Computed values

When N in C222₁ (at 2 GPa) is calculated with M06-SX, the onset of strong absorption (10 per μm) is 10.64 eV, the reflectance at 589 nm is 3.141 %, the refractive index at 589 nm is 1.431, the extinction coefficient at 589 nm is 0.000, the refractive index at 193 nm is 1.508 and the extinction coefficient at 193 nm is 0.000. When N2 (solid) at ambient pressure is measured, the refractive index is 1.22 (4 K).
When Ni₂AuCuIn₂ in P6̄m2 is calculated with PET-OMat-S (machine-learned potential), the formation energy is 0.05 eV per atom.
We ran LDA on PdSi in Pm3̄m and found that its density of states within about 0.2 eV of the Fermi level is 0.353 states/eV per atom and its mean Fermi velocity is 9.012 10⁵ m/s.
When LaW2Si2C in P4/mmm is calculated with MACE-MPA-0 (machine-learned potential), the formation energy is -0.43 eV per atom.
When LaAlSi₂ in P3̄m1 is calculated with HSE06, the theoretical band gap is 0.00 eV.
When AlNb₂Mo in Immm is calculated with LDA, the volume is 16.1 Å³ per atom.
We ran PET-OMat-S (machine-learned potential) on YRhC in P4₂/mmc and found that its lowest optical phonon at the zone centre (negative if imaginary) is 66.98 cm⁻¹.
We ran r2SCAN on Li₂HgSiSSe₃ in P1 (P1 order with 67% unlike pairs) and found that its energy relative to the Cm order with 67% unlike pairs is 2.759 meV/atom.
When Y4AuZn in P4/mmm (+2.4% biaxial strain in the (001) plane) is calculated with WC, the theoretical band gap is 0.00 eV.
We ran LDA on Ba₂PdTe in R3̄m and found that its volume is 35.9 Å³ per atom.
When CaInVF₆ in P312 is calculated with r2SCAN, the volume is 17.6 Å³ per atom.
We ran r²SCAN50 on Hg2SeTe in P3m1 (on the lattice of Cd2SeTe) and found that its theoretical band gap is 1.59 eV.
We ran MACE-MPA-0 (machine-learned potential) on LiScNiSi in F4̄3m and found that its longitudinal speed of sound in a polycrystal is 7.123 km/s, its transverse speed of sound in a polycrystal is 4.331 km/s and its elastic Debye temperature is 600.0 K.
We ran r²SCAN50 on Hg5ZnSe5Te in P3 (+3% biaxial strain in the (0001) plane, other dimensions held) and found that its theoretical smallest direct gap is 2.287 eV.
We ran PBEsol on MgCd₂Zn₃S₆ in P3m1 (+2% biaxial strain in the (11-20) plane, other dimensions held) and found that its mean electron effective mass is 0.15 electron masses.
When SiO₂ in P6₂22 (+1.6% uniaxial strain along [0001]) is calculated with r2SCAN, the mean electron effective mass is 0.52 electron masses. Measurements on SiO2 (amorphous) find an electron mass of 0.5 m_e (film, tunnelling effective mass, thermally grown thin oxide, Fowler-Nordheim tunnelling).
We ran LDA on MgTl₂Se₄ in P4̄2m (remark: doubtful: the gap is so narrow that the bands may be inverted) and found that its hole mass (harmonic mean over directions) is 0.114 m_e.
When K₂RuF₆ in P3̄m1 is calculated with r2SCAN, the volume is 14.6 Å³ per atom.
When Rb₂Ag₂HfTe₄ in C2/m is calculated with PET-OMat-S (machine-learned potential), the volume is 32.7 Å³ per atom.
We ran LDA on TaCr₂C₂ in R3̄m (remark: doubtful: it includes the strain energy of another functional's geometry) and found that its formation energy is -0.21 eV per atom.
We ran PET-OMAD-S (machine-learned potential) on In2Si2O7 in C2/m (+0.8% uniaxial strain along [001]) and found that its volume is 12.1 Å³ per atom. Measurements on unstrained In2Si2O7 (C2/m) find a volume of 11.89 Å³/atom (300 K, diffraction).
We ran PBEsol on MnPd₄Pt in C2/m and found that its net magnetic moment is 0.00 μB per atom.
When Ta₇Ge in Pm3̄ is calculated with PET-OMat-S (machine-learned potential), the longitudinal speed of sound in a polycrystal is 4.178 km/s, the transverse speed of sound in a polycrystal is 2.049 km/s and the elastic Debye temperature is 261.2 K.
When BaCaCuZn₄Ge₃ in P4̄m2 (+1.5% biaxial strain in the (001) plane) is calculated with PET-OMat-S (machine-learned potential), the volume is 20.7 Å³ per atom.